Computed values

| compound | space group | case | measured | method | remark | result |
|---|---|---|---|---|---|---|
| GeSi2N4 | Cc | Sb substituting for Si (site 1 of 2), 1 in 8 | - | HSE06+D3(BJ) | - | theoretical largest energy gap near the Fermi level 1.409 eV; theoretical energy of the lowest unoccupied state relative to the highest occupied state 0.791 eV; total magnetic moment per cell 0.996 μ_B; highest spin moment of any atom 0.180 μ_B |
| monoclinic F6LaLu | P2/m | Hf_La defect, 1 out of 4 | - | MACE-MPA-0 (machine-learned potential) | - | substitution energy 1.4 eV |
| (010)-oriented orthorhombic ordered W0.5Mo0.5 surface | Imma | 8.9 Å thick layer | - | LDA | - | E_vac − E_F 4.6 eV |
| (100)-oriented monoclinic CoGeIrSi surface | P2_1 | 13.9 Å thick layer | - | revPBE | - | theoretical bandgap energy 0.0 eV |
| (001)-oriented tetragonal Au2Ti surface | I4/mmm | 12.7 Å thick layer | - | PBEsol | - | specific surface energy 2.0 J/m² |
| monoclinic HfO2 | P21/c | - | volume = 11.53 Å³/atom (diffraction) | PBE | - | V/N 12 Å^3/atom |
| trigonal CNNbTa | P3m1 | neutral Va_Nb defect, 36-atom supercell | - | PBEsol | - | DOS near E_F (about ±0.4 eV) 0.507 states/eV per atom |
| (11-20)-oriented rhombohedral InN4ScY2 surface | R-3m | 5.0 Å thick layer | - | SevenNet-l3i5 (machine-learned potential) | - | specific surface energy 2.0 J/m² |
| monoclinic HfN6Ti4Zr | C2 | - | - | SCAN | - | DOS near E_F (about ±0.4 eV) 0.398 states/eV per atom |
| rhombohedral Bi2GeTe4 | R3m | - | Bi2GeTe4 (R-3m): volume = 29.61 Å³/atom (diffraction) | rev-vdW-DF2 | - | V/N 33 Å^3/atom |
| rhombohedral Ga3H2P3 | R3m | 2D slab, N = 2 layers | - | HSE06 | doubtful | CBM depth below vacuum 1.8 eV |
| CuTh2 | - | (101) surface slab, approximately 9 Å thick, with Ag on the outermost Cu sites | - | r2SCAN | - | E_vac − E_F 3.4 eV |
| rock-salt RbCl | Fm-3m | (001) surface, 9.8 Å film | - | LDA | doubtful: it includes the strain energy of another functional's geometry | specific surface energy 0.2 J/m² |
| InGa3N4 | Cm | - | - | PET-MAD-S 1.6+D3(BJ) (machine-learned potential) | - | formation energy per atom -0.5 eV/atom |
| tetragonal NbP | I4_1md | neutral Nb_i defect, 36-atom supercell | - | PBEsol | - | largest displacement of a host atom 1.622 angstrom |
| trigonal ordered CdS0.25Se0.75 | P3m1 | neutral Va_S defect, 32-atom cell, μ_i = μ_i(pure element) | - | r2SCAN | - | E_f 3.0 eV |
| (110)-oriented rock-salt BrNa surface | - | 8.4 Å thick layer | BrNa (Fm-3m): surface energy = 0.178 J/m² ((001) face, extrapolated to 0 K, cleavage or contact angle) | r2SCAN | doubtful: it includes the strain energy of another functional's geometry | specific surface energy 0.3 J/m² |
| trigonal AlGaIn2N4 | P3m1 | neutral In_Ga defect, 32-atom cell, μ_i = μ_i(pure element) | - | SevenNet-0 (machine-learned potential) | - | E_f 1.1 eV |
| monoclinic BiInSb2Te6 | Cm | - | - | PBE+D3(BJ) | - | average interlayer distance d 9.919 angstrom |
| (110)-oriented tetragonal AlCoFe2 surface | P4/mmm | 3.8 Å thick layer | - | EAM (force field) | - | specific surface energy 1.6 J/m² |
| (100)-oriented orthorhombic IrSbTe surface | Pca2_1 | 12.8 Å thick layer | - | r2SCAN | doubtful: it includes the strain energy of another functional's geometry | specific surface energy 1.1 J/m² |
| Ge2SSe | Pmc21 | sheet, 1 layer | - | optB86b-vdW | - | CBM depth below vacuum 3.4 eV |
| (100)-oriented tetragonal FePdSi2Zr surface | I-4m2 | 7.7 Å thick layer | - | PBEsol | doubtful | E_vac − E_F 4.2 eV |
| (100)-oriented monoclinic Cu5Ni surface | C2/m | 6.1 Å thick layer | - | PBE | doubtful: it includes the strain energy of another functional's geometry | specific surface energy 1.8 J/m² |